At the PBEsol+D3(BJ) level, an isolated sheet of GaInSe2 (#160) (2 layers) shows a theoretical minimum direct band gap of 1.262 eV.
According to HSE06@PBE, a sheet of Sn3S4Se2 (C2/m) (1 layer) has a theoretical minimum direct band gap of 1.658 eV.
At the DFT-PBE level, CsGeBr2Cl (Cm) shows a theoretical minimum direct band gap of 1.403 eV.
According to HSE06@PBE, a (11-20)-oriented surface of SiGe (#156) (4.0 Å film, hydrogen-capped) has a theoretical minimum direct band gap of 2.752 eV.
According to rVV10, HfS2 (hafnium disulfide) (#194) (remark: doubtful: the gap is so narrow that the bands may be crossed or inverted) has a theoretical minimum direct band gap of 0.917 eV.
According to HSE06@PBE, the (11-20) surface of MgCdZn2S4 (P3m1) (9.8 Å film) has a theoretical minimum direct band gap of 3.365 eV.
According to PBE0@PBE, a sheet of WAsBr (P63mc) (1 layer) has a theoretical minimum direct band gap of 2.139 eV.
According to PBE0@PBE, a (001)-oriented surface of BaSeS3 (#11) (20.4 Å film) has a theoretical minimum direct band gap of 2.622 eV.
At the AM05 level, Mg2BaP2 (#164) shows a theoretical minimum direct band gap of 1.739 eV.
According to HSE06@PBE, a (100)-oriented surface of Hf3ZrO8 (#65) (10.3 Å film) has a theoretical minimum direct band gap of 4.667 eV.
At the HSE06@PBE level, a (11-20)-oriented surface of Zn2MgTe3 (#156) (6.5 Å film) shows a theoretical minimum direct band gap of 2.788 eV.
According to DFT (LDA), an isolated sheet of ZrNBr (zirconium nitride bromide) (#166) (3 layers) has a theoretical minimum direct band gap of 1.974 eV.
According to PBE0@PBE, a (110)-oriented surface of cubic aluminum phosphide (7.8 Å film) has a theoretical minimum direct band gap of 3.232 eV. When bulk AlP (F-43m) is measured, the smallest direct gap is 3.62 eV.
According to HSEsol, a (11-20)-oriented surface of wurtzite boron phosphide (9.5 Å film) has a theoretical minimum direct band gap of 2.402 eV. When BP (F-43m) is measured, the smallest direct gap is 4.25 eV (film, photo- and electroreflectance).
At the DFT-HSE06 level, a (110)-oriented surface of B1 aluminum nitride (7.2 Å film) shows a theoretical minimum direct band gap of 1.910 eV. As measured, AlN (F-43m) has a smallest direct gap of 5.93 eV (film, spectroscopic ellipsometry).
At the DFT-HSE06 level, a (010)-oriented surface of HfTiO4 (hafnium titanate) (#7) (4.7 Å film) shows a theoretical minimum direct band gap of 5.515 eV.
At the DFT-PBE level, a sheet of WSTe (R3m) (1 layer) shows a theoretical minimum direct band gap of 1.686 eV.
At the DFT-r2SCAN level, the (11-20) surface of CdHgSTe (R3m) (4.5 Å film) shows a theoretical minimum direct band gap of 1.859 eV.
At the revPBE+D3(BJ) level, an isolated sheet of InS (indium monosulfide) (#160) (4 layers) shows a theoretical minimum direct band gap of 1.039 eV. Experiment gives bulk InS (Pnnm) a smallest direct gap of 2.45 eV (single crystal, 290 K, electroreflectance).
At the DFT-PBEsol level, ZnGeN2 (P21/c) shows a theoretical minimum direct band gap of 1.575 eV. Measurements on ZnGeN2 (Pna21) find a band gap of 3.2 eV (powder, diffuse reflectance at room temperature).
According to HSE06@PBE, a sheet of BN (P-6m2) (4 layers) has a theoretical minimum direct band gap of 5.841 eV. Experimentally, BN (hexagonal (layered), P63/mmc) has a smallest direct gap of 6.42 eV (film, 300 K, photocurrent excitation spectroscopy).
According to DFT-r2SCAN, a (100)-oriented surface of PtSnTe4 (#12) (5.5 Å film) has a theoretical minimum direct band gap of 0.697 eV.
According to HSE06@PBE, a (110) film of CdS (about 10 Å thick, with Te for the outermost S) has a theoretical minimum direct band gap of 1.632 eV.
At the HSE06@PBE level, a (110)-oriented slab of BaCl2 (barium chloride) (about 10 Å thick, with Sr for the outermost Ba) shows a theoretical minimum direct band gap of 5.815 eV.